| Crystal | Symmetry | Case | observed | Functional | Remark | Result |
|---|---|---|---|---|---|---|
| NiFe | P4/nmm, tetragonal | initial space group Cmme | - | DFT (PBE) | - | calculated band gap 0.0 eV |
| SnSi₃O₈ | Fmm2, orthorhombic | 3 GPa | - | WC | - | volume 19 Å³/atom |
| CdZn₆O₇ | C2/m, monoclinic | - | - | DFT (PBE) | - | mean electron effective mass 0.15 m_e |
| B₆Sb | R-3m, rhombohedral | - | - | GLLB-SC | - | mean electron effective mass 0.22 m_e |
| MgZn₅O₆ | P3m1, trigonal | - | - | rigid-ion Morse (force field) | - | volume 12 Å³/atom |
| Cd₃SnS₂Te₂ | P4/mmm, tetragonal | 2 GPa | - | r2SCAN+SOC | - | density of states within about 0.2 eV of the Fermi level 0.136 states/eV per atom |
| La2MnSnO6 | C2/m | - | - | PET-OMat-S (machine-learned potential) | - | shear modulus (Hill average) 45.49 GPa; Young's modulus (Hill average) 121.8 GPa |
| rock-salt VC | Fm-3m, cubic | - | Poisson's ratio = 0.22 (298 K) | DFT (PBEsol) | - | elastic constant C44 203.0 GPa; Poisson's ratio (Hill average) 0.214; longitudinal speed of sound in a polycrystal 10.34 km/s; transverse speed of sound in a polycrystal 6.234 km/s; elastic Debye temperature 996.5 K |
| NaLiTa2S6 | R32 | - | - | BLYP | - | formation energy -1.1 eV/atom |
| Nb₂S₃Se | - | isolated sheet | - | DFT (PBEsol) | - | mean distance to the nearest neighbour 2.477 Å; height between the outermost atoms 3.277 Å; lattice constant a 3.332 Å; lattice constant b 5.772 Å; mean distance from the Nb site to its 6 nearest neighbours 2.492 Å |
| IrAl₃ | Pm-3m, cubic | - | - | DFT (PBE) | - | formation energy -0.4 eV/atom |
| Mo₂S₃Se | P3m1, trigonal | [11-20]–[0001] shear strain: +3.6% | Mo2S3Se (alloy, P63/mmc): optical gap = 1.79 eV (1 layer, photoluminescence) | HSE06@PBE | - | calculated band gap 1.2 eV |
| TiNb2Mo5 | Cm | -2.4% biaxial strain in the (001) plane | - | MACE-MPA-0 (machine-learned potential) | - | energy relative to the unstrained cell 23.47 meV/atom; mean in-plane stress, positive in tension -9.876 GPa |
| Mn₂HfTiO₆ | R3, rhombohedral | - | - | LAK | - | largest spin moment on one atom 4.392 μB |
| WMo₂N₃ | Cmc2₁, orthorhombic | - | - | DFT (r2SCAN) | - | lattice constant a 2.844 Å; lattice constant b 14.81 Å; lattice constant c 5.720 Å; density 11.51 g/cm³; mean distance to the nearest neighbour 2.166 Å; shortest distance from Mo to its first shell of neighbours 2.172 Å |
| cubic perovskite PbSnO₃ | - | - | - | DFT (PBEsol) | doubtful | hole mass (harmonic mean over directions) 1.380 m_e |